[DFT-PBEsol] FeIr2Co [#59], (001) plane strained biaxially by -1%: average DOS within approximately ±0.2 eV of the Fermi level = 1.276 states/eV per atom, spin polarization near the Fermi level = 25.54 %, largest on-site spin moment = 1.803 Bohr magnetons, ΔE vs. the undeformed cell = 4.775 meV/atom, mean in-plane stress (negative in compression) = -5.997 GPa
[DFT-PBEsol] Mn2NbS4 [#12], cell parameters taken from Mn2VS4: average DOS within approximately ±0.2 eV of the Fermi level = 0.639 states/eV per atom, spin polarization near the Fermi level = -18.61 %, largest on-site spin moment = 1.842 Bohr magnetons
[r2SCAN+rVV10] tantalum ditelluride [#160], at 6 GPa: average DOS within approximately ±0.2 eV of the Fermi level = 0.786 states/eV per atom, average v_F = 3.014 10⁵ m/s
[rVV10+SOC] Ni6AgAu [P4/mmm], spins ferromagnetic: average DOS within approximately ±0.2 eV of the Fermi level = 1.445 states/eV per atom, largest on-site spin moment = 0.542 Bohr magnetons, magnitude of the largest atomic orbital magnetic moment = 0.068 Bohr magnetons
[LDA (VWN)] B19 TiAu martensite, -1.5% uniaxial strain parallel to [010]: average DOS within approximately ±0.2 eV of the Fermi level = 1.234 states/eV per atom, average v_F = 2.633 10⁵ m/s, spin polarization near the Fermi level = 1.18 %, largest on-site spin moment = 0.309 Bohr magnetons [measured: unstrained TiAu (orthorhombic Pmma): ordered moment = 0.15 μB (for Ti, neutron diffraction)]
[DFT-r2SCAN] TiNb4C4 [#87], ε = +2% along [110], all other strain components zero: average DOS within approximately ±0.2 eV of the Fermi level = 0.458 states/eV per atom, ΔE vs. the undeformed cell = 6.376 meV/atom, uniaxial stress σ (positive in tension) = 8.091 GPa
[DFT-PBEsol] AgIn5 [#65]: average DOS within approximately ±0.2 eV of the Fermi level = 0.421 states/eV per atom
[optPBE-vdW] Fe2AgAl3 [#123]: average DOS within approximately ±0.2 eV of the Fermi level = 0.809 states/eV per atom, spin polarization near the Fermi level = -47.86 %, largest on-site spin moment = 0.369 Bohr magnetons
[LDA (VWN)] V2Re7 [P-3m1]: average DOS within approximately ±0.2 eV of the Fermi level = 0.844 states/eV per atom
[DFT-PBEsol] Ta2W3N5 [Amm2], +2% biaxial strain in the (001) plane: average DOS within approximately ±0.2 eV of the Fermi level = 0.422 states/eV per atom, ΔE vs. the undeformed cell = 19.80 meV/atom, mean in-plane stress (negative in compression) = 14.85 GPa
[DFT-PBEsol] Si5C3 [#115], at 6 GPa (remark: doubtful): average DOS within approximately ±0.2 eV of the Fermi level = 0.247 states/eV per atom
[DFT-PBEsol] ordered W0.6Mo0.4N [#8], (001) plane strained biaxially by -1%: average DOS within approximately ±0.2 eV of the Fermi level = 0.511 states/eV per atom, ΔE vs. the undeformed cell = 4.455 meV/atom, mean in-plane stress (negative in compression) = -6.889 GPa
[DFT-r2SCAN] MnCo3 [#194], (0001) plane strained biaxially by +2%, remaining dimensions unchanged: average DOS within approximately ±0.2 eV of the Fermi level = 0.952 states/eV per atom, spin polarization near the Fermi level = -69.83 %, largest on-site spin moment = 3.558 Bohr magnetons [measured: unstrained Co0.75Mn0.25 (alloy, Fm-3m): ordered moment = 0.6 μB (for Co, average moment)]
[DFT-r2SCAN] Gd2SbO2 [#139], cell parameters taken from Sc2SbO2: average DOS within approximately ±0.2 eV of the Fermi level = 0.123 states/eV per atom, spin polarization near the Fermi level = 0.29 %, largest on-site spin moment = 6.740 Bohr magnetons
[DFT-PBEsol] TaCu3Al [#63]: average DOS within approximately ±0.2 eV of the Fermi level = 0.372 states/eV per atom, shear modulus (VRH average) = 57.77 GPa, isotropic Young's modulus in the Voigt–Reuss–Hill (VRH) scheme = 156.1 GPa, ν (Hill average) = 0.351, isotropic aggregate V_P = 5.014 km s⁻¹, polycrystalline shear wave velocity = 2.403 km s⁻¹
[DFT-PBEsol] CoHfF6 [R-3]: average DOS within approximately ±0.2 eV of the Fermi level = 0.946 states/eV per atom, spin polarization near the Fermi level = -100 %, largest on-site spin moment = 2.583 Bohr magnetons